DFT results

With HSE06@PBE, we obtain for thortveitite-type indium digermanate (under 6 GPa) a calculated band gap of 3.72 eV. Experiment gives In2Ge2O7 (C2/m) at ambient pressure a band gap of 4.43 eV. Calculations on MnCoPtNi in Pmmm with DFT (PBEsol) yield a volume of 11.9 Å³/atom. Calculations on Ga2AlAs2Sb in I-4m2 ((001) biaxial strain, ε = +0.5%) with DFT (PBEsol) yield a calculated smallest direct gap of 0.243 eV. Calculations on AgInTe2 in P-4m2 (+1.2% shear strain between [001] and [110]) with DFT (PBE) yield a mean distance to the nearest neighbour of 2.808 Å, a shortest distance from In to its first shell of neighbours of 2.856 Å and a longest distance from In to its first shell of neighbours of 2.862 Å. With MACE-MPA-0 (machine-learned potential), we obtain for Ruddlesden-Popper Sr2TiO4 in I4/mmm a volume of 14.0 Å³/atom. In experiments on it, the volume is 13.58 Å³/atom (diffraction). Calculations on ZnO in F-43m (+1.8% shear strain between [001] and [110]) with DFT-LDA (remark: without LO-TO splitting) yield a highest zone-center phonon of 404 cm-1. As measured, ZnO (P63mc) has a highest zone-centre phonon of 552 cm⁻¹ (the silent B1 mode, at 10 K, by inelastic neutron scattering, on a single crystal). Calculations on rocksalt lead monoselenide with rev-vdW-DF2 yield a lattice constant a of 6.169 Å, a density of 8.095 g/cm³, a mean distance to the nearest neighbour of 3.085 Å and a shortest distance from Pb to another atom of 3.085 Å. Experiment gives PbSe (Fm-3m) a = 6.147 Å (300 K) and a density of 8.1 g/cm³ (clausthalite, 288 K). With r2SCAN meta-GGA, we obtain for a 2D form of ordered In0.5Ga0.5Se (remark: doubtful) an ionization potential of 6.04 eV. With DFT-LDA, we obtain for tantalum(IV) carbide in P63/mmc (wurtzite starting geometry) a density of states within about 0.2 eV of the Fermi level of 0.405 states/eV per atom, a mean Fermi velocity of 6.622 10⁵ m/s, a shear modulus (Hill average) of 108.4 GPa, a Young's modulus (Hill average) of 288.2 GPa and an energy relative to the P-62m structure of -314.3 meV/atom. Measurements on TaC (Fm-3m) find a shear modulus of 221 GPa and a Young's modulus of 560 GPa. With PET-OMAD-S (machine-learned potential), we obtain for indium zinc sulfide in I-4 a shear modulus (Hill average) of 18.38 GPa, a Young's modulus (Hill average) of 47.00 GPa, an elastic constant C11 of 47.01 GPa, an elastic constant C12 of 31.48 GPa, an elastic constant C13 of 27.10 GPa and an elastic constant C33 of 53.09 GPa. Calculations on elemental bismuth-IV in Cmce ((100) biaxial strain, ε = +0.75%) with PET-OMat-S (machine-learned potential) yield a volume of 32.5 Å³/atom. Experimentally, unstrained Bi (R-3m) has a volume of 35.38 Å³/atom (diffraction). Calculations on ordered InP0.5As0.5 in R-3m with MACE-MPA-0 (machine-learned potential) yield a shear modulus (Hill average) of 30.36 GPa, a Young's modulus (Hill average) of 79.64 GPa, an elastic constant C11 of 110.0 GPa, an elastic constant C12 of 48.73 GPa, an elastic constant C13 of 54.09 GPa and an elastic constant C33 of 100.3 GPa.